Calculated properties

[r2SCAN+rVV10] Tc [Im-3m], no spin: average volume per atom = 14.3 A^3/atom [observed: Tc (P63/mmc): volume = 14.30 Å³/atom (diffraction)]
[HSE06+D3] B2S3 [Cmc21]: average volume per atom = 14.5 A^3/atom [observed: B2S3 (P21/c): volume = 20.04 Å³/atom (diffraction)]
[r2SCAN+rVV10] Li2ScZrSb8O15N [C2, no. 5]: average volume per atom = 15.7 A^3/atom
[r²SCAN] Sr3LaO4 [P6_3/mmc, no. 194]: average volume per atom = 17.3 A^3/atom
[r²SCAN] Ga6ON5 [P3m1, no. 156]: average volume per atom = 11.7 A^3/atom
[r²SCAN] MnFeB6 [P-6m2, no. 187]: average volume per atom = 7.4 A^3/atom
[HSE] ordered Mg0.5Hg0.5S [C2/m, no. 12]: average volume per atom = 23.2 A^3/atom
[r2SCAN+rVV10] HgZn2 [Cmcm, no. 63]: average volume per atom = 17.5 A^3/atom